DFT results

Compound  Symmetry  Case  experiment  Method  Remark  Result
V2WRh  P4/mmm  -  -  PET-OMat-S (machine-learned potential)  -  E_f -0.20 eV/atom
SrCuBr4  I4/mcm  -  -  PBEsol+SOC  -  magnetic moment 0.11 μB/atom
Hf2GeS4Se2  Cm  -  -  HSE06+D3(BJ)  -  calculated bandgap energy 0.88 eV
ordered AgI0.5Cl0.5  P4/mmm  -  -  r2SCAN meta-GGA  -  direction-averaged optical dielectric constant 5.417; zero-frequency electronic refractive index (directional average) 2.328
TiZr2N3  P63/mmc  -  -  HSE06 hybrid DFT  doubtful: it includes the strain energy of another functional's geometry  E_f -1.63 eV/atom
MgCuF4  P21/c  -  -  WC  -  magnetic moment 0.17 μB/atom
NbSn2S2Se4  P3m1  -  -  HSE06 hybrid DFT  -  density of states N(E) averaged over approximately E_F ± 0.2 eV 0.144 states/eV per atom
Al3BN2P2  P-4m2  (001) biaxial strain, ε_∥ = +2.4%, ε_⊥ = 0  -  DFT-LDA  -  frequency of the lowest Γ-point optical mode (negative values denote imaginary frequencies) 176.7 cm^-1
MnFeZn4  P4/mmm  -  -  DFT (PBEsol)  -  lattice parameter a 2.626 Å; lattice constant c 11.14 Å; density ρ 8.047 g/cm³; mean distance to the closest neighbouring atom 2.581 Å
HZnOF  Pnma  strained +1.5% in shear between [100] and [010]  -  HSE06 hybrid DFT  without LO-TO splitting  ω_max(Γ) 3743 cm^-1
HfMnGa  I4mm  -  -  LDA (VWN)  -  calculated bandgap energy 0.00 eV
SrZrAs2O8  C2/m  at 4 GPa  -  HSE06 hybrid DFT  -  calculated bandgap energy 5.55 eV
Ti3Pt2CoAl3  P-62m  -  -  HSE06 hybrid DFT  -  E_f -0.81 eV/atom
Cd4HgZnS6  P3m1  -  -  DFT (PBEsol)  without LO-TO splitting  ω_max(Γ) 320 cm^-1
β-gallium(II) sulfide  P63/mmc  uniaxially strained by -2.25% along [0001]  unstrained GaS (P63/mmc): band gap 2.5 eV  r²SCAN50  -  calculated bandgap energy 4.42 eV
2H-tungsten diselenide  -  ε = +1% along [11-20], all other strain components zero  WSe2 (P63/mmc): smallest direct gap 1.69 eV (as the energy of the A exciton, extrapolated to 0 K, by reflectance contrast spectroscopy, on a flake 20 nm thick)  HSE06+D3(BJ)  -  calculated lowest direct band-gap energy E_dir 1.872 eV
V4WCr  P4/mmm  -  -  SCAN+rVV10  -  density of states N(E) averaged over approximately E_F ± 0.2 eV 1.237 states/eV per atom
Y3LiNiCuAl3  P-6  -  -  DFT (PBEsol)  -  calculated bandgap energy 0.00 eV
CdSn3O4  Amm2  -  -  vdW-DF2  -  E_f -1.41 eV/atom
MgZnO2  Cmmm  -  -  PET-OMAD-S (machine-learned potential)  -  mean κ_lat (T = 300 K) 24.70 W m-1 K-1; average lattice thermal conductivity of the isotopically pure crystal at 300 K 26.14 W m-1 K-1
GdOH  P4/nmm  -  -  TASK  -  magnetic moment 2.33 μB/atom
K2ZnGeCl6  R3  +3% (10-10) biaxial strain  -  DFT-LDA  -  calculated lowest direct band-gap energy E_dir 3.590 eV
SrCa3Rh6Mg2  R3m  -  -  PET-OMat-S (machine-learned potential)  -  G_H 30.66 GPa; polycrystalline Young's modulus (Hill) 82.14 GPa; max. Γ phonon freq. (computed cell) 325.9 cm^-1; enthalpy of mixing ΔH_mix from the R-3m end members Ca2Rh3Mg and Sr2Rh3Mg 4.398 meV per atom; Poisson's ratio (Voigt–Reuss–Hill average) 0.340; longitudinal acoustic velocity (polycrystalline average) 4.500 km s⁻¹
ordered TlI0.5Cl0.5  Amm2  -1% (001) biaxial strain  -  r²SCAN+rVV10  -  average volume per atom 34.0 Å³/atom